orthorhombic TaTi3N4 in Pmm2 / GGA-PBEsol / volume: 9.9 Å³ per atom
cubic Cu4Zn4AsP3 in P-43m, -1.5% biaxial strain parallel to (001) / LDA / volume: 14.4 Å³ per atom
tetragonal SnGeTiSiO8 in I-4m2, at a pressure of 10 GPa / PET-MAD-S 1.6 (machine-learned potential) / volume: 10.2 Å³ per atom
ZrTaSi4 in F222 / PET-OMAD-S (machine-learned potential) / volume: 15.2 Å³ per atom
tetragonal MnFeNi in I4mm, +1.5% [001] uniaxial strain / PET-OMat-S (machine-learned potential) (remark: not the ground state) / volume: 11.4 Å³ per atom
orthorhombic ZrWS2 in Pmm2 / GFN1-xTB (tight binding) (remark: doubtful: it relaxed to a cell whose proportions differ from the given one's by over 8%) / volume: 18.3 Å³ per atom
cubic TiCl2 in Fm-3m / GGA-PBEsol / volume: 19.1 Å³ per atom
rhombohedral Cd2SbI in R-3m / MACE-MPA-0 (machine-learned potential) / volume: 31.2 Å³ per atom
calcite CaCO3 / r2SCAN+D3(BJ)-ATM / volume: 12.2 Å³ per atom [observed: volume = 12.27 Å³/atom (diffraction)]
L12 Fe3Ni, at a pressure of 3 GPa / GGA-PBE / volume: 11.4 Å³ per atom
rhombohedral Mg2CdHg3O6 in R3, +1% biaxial strain parallel to (0001) / GGA-PBEsol / volume: 15.2 Å³ per atom
monoclinic Al3InN4 in Cm, -0.75% [010] uniaxial strain / r²SCAN / volume: 11.6 Å³ per atom
sinoite (Si2N2O) / PET-OMat-S (machine-learned potential) / volume: 12.2 Å³ per atom [observed: volume = 11.76 Å³/atom (diffraction)]
orthorhombic WTa3N2 in Imm2 / r²SCAN / volume: 12.9 Å³ per atom
hexagonal SrZrSe3 in P63/mmc / r²SCAN / volume: 27.9 Å³ per atom
orthorhombic Sr2Nb2O7 in Cmc21, -1.5% biaxial strain parallel to (100) / r²SCAN / volume: 13.6 Å³ per atom [observed: unstrained Sr2Nb2O7 (Cmc21): volume = 13.58 Å³/atom (diffraction)]
trigonal Cu2AlGaO4 in P-3m1, -1.6% biaxial strain parallel to (10-10) / GGA-PBE / volume: 10.6 Å³ per atom
monoclinic TaPtS2Se2 in C2/m / LDA / volume: 19.6 Å³ per atom
Zn5S2Se2Te in R3m / RPBE / volume: 25.1 Å³ per atom
thortveitite-type Mg2As2O7, +3% biaxial strain parallel to (010) / PET-OMat-S (machine-learned potential) / volume: 12.7 Å³ per atom [observed: unstrained Mg2As2O7 (C2/m): volume = 11.77 Å³/atom (diffraction)]
tetragonal Cs3Ca2Cl7 in I4/mmm / MACE-MPA-0 (machine-learned potential) / volume: 35.2 Å³ per atom
AgPO3 in R3m / SevenNet-l3i5 (machine-learned potential) / volume: 14.7 Å³ per atom [observed: AgPO3 (P21/c): volume = 13.11 Å³/atom (diffraction)]
orthorhombic SiGe in Pmm2 / vdW-DF / volume: 23.3 Å³ per atom
orthorhombic In2Ga3P4As in Imm2, -0.8% biaxial strain parallel to (010) / GGA-PBE / volume: 23.3 Å³ per atom
monoclinic Ta2Ru2IrCo3 in C2/m, -1.5% biaxial strain parallel to (001) / GGA-PBEsol / volume: 12.9 Å³ per atom
VAl in P-6m2, +1.5% biaxial strain in the (0001) plane / revPBE / volume: 15.2 Å³ per atom
monoclinic Cd5ZnS5Se in P2, +1.5% [001] uniaxial strain / Stillinger-Weber (force field) / volume: 24.6 Å³ per atom
trigonal Sc2Ge2Te5 in P-3m1 / rev-vdW-DF2 / volume: 28.5 Å³ per atom
HfGe2TiO8 in C222 / MACE-MPA-0 (machine-learned potential) / volume: 12.0 Å³ per atom
GaAl4Sb5 in Cm / GGA-PBEsol / volume: 29.2 Å³ per atom
cubic perovskite LaCrO3 / GGA-PBE (remark: not the ground state) / volume: 11.8 Å³ per atom [observed: volume = 11.86 Å³/atom (diffraction)]
MgTe in Fm-3m / WC / volume: 25.9 Å³ per atom [observed: MgTe (P63mc): volume = 32.42 Å³/atom (diffraction)]